Calculated properties

calcite-type iron borate by r2SCAN+U => maximum integrated spin magnetization within an atomic sphere 4.05 Bohr magnetons, average spin splitting within 1 eV below the valence band maximum 0.057 eV, average spin splitting within 1 eV above the conduction band minimum 0.009 eV, energy of the lowest competing magnetic order relative to the lowest altermagnetic order 38 meV per magnetic atom [experiment: ordered moment = 4.7 μB (for Fe, at 77 K)]
V$_4$CSe$_5$ (C2/m, no. 12) by DFT (r2SCAN) => maximum integrated spin magnetization within an atomic sphere 1.31 Bohr magnetons
Cu$_2$MnSnTe$_3$S (Cm, no. 8) by r2SCAN+rVV10 => maximum integrated spin magnetization within an atomic sphere 4.12 Bohr magnetons
MnUI$_6$ (P$\bar{3}$1m, no. 162) by r2SCAN+U+rVV10 => maximum integrated spin magnetization within an atomic sphere 4.60 Bohr magnetons
Li$_4$Pa$_3$NpSe$_8$ (R$\bar{3}$m, no. 166) by DFT (r2SCAN) => maximum integrated spin magnetization within an atomic sphere 3.74 Bohr magnetons
TcI$_2$Cl$_2$ (Immm, no. 71) by r2SCAN+rVV10 => maximum integrated spin magnetization within an atomic sphere 1.66 Bohr magnetons
Ca$_2$Mn$_9$O$_{13}$ (P$\bar{1}$, no. 2) by r2SCAN+U => maximum integrated spin magnetization within an atomic sphere 4.17 Bohr magnetons
La$_2$CrIr$_3$As$_4$ (P$\bar{4}$m2, no. 115) by DFT (r2SCAN) => maximum integrated spin magnetization within an atomic sphere 3.15 Bohr magnetons
CFTSe (I$\bar{4}$2m, no. 121) by DFT (r2SCAN) => maximum integrated spin magnetization within an atomic sphere 3.29 Bohr magnetons
CoCu$_7$ (Fm$\bar{3}$m, no. 225) by DFT (r2SCAN) => maximum integrated spin magnetization within an atomic sphere 1.85 Bohr magnetons
VPd$_4$Au (Pmmm, no. 47) by DFT (r2SCAN) => maximum integrated spin magnetization within an atomic sphere 1.53 Bohr magnetons
Mo$_3$Mn$_8$Ru (P3m1, no. 156) by DFT (r2SCAN) => maximum integrated spin magnetization within an atomic sphere 2.86 Bohr magnetons
MnFe(PO4)2 (P21/m) by r2SCAN+U => maximum integrated spin magnetization within an atomic sphere 3.99 Bohr magnetons
Zr6FeAg2 (P-62m) by DFT (r2SCAN) => maximum integrated spin magnetization within an atomic sphere 1.00 Bohr magnetons
SrFe$_3$Ge$_2$ (P6$_3$/mmc, no. 194) by DFT (r2SCAN) => maximum integrated spin magnetization within an atomic sphere 2.85 Bohr magnetons, average spin splitting within 1 eV below the valence band maximum 0.011 eV, average spin splitting within 1 eV above the conduction band minimum 0.042 eV, maximal spin polarization P of the charge current 0.0 %, energy of the lowest competing magnetic order relative to the lowest altermagnetic order 0.5 meV per magnetic atom
pyrite-type manganese diselenide by DFT (r2SCAN) => maximum integrated spin magnetization within an atomic sphere 4.34 Bohr magnetons, energy of the lowest competing magnetic order relative to the lowest altermagnetic order -2.7 meV per magnetic atom [experiment: ordered moment = 5 μB (pyrite, for Mn)]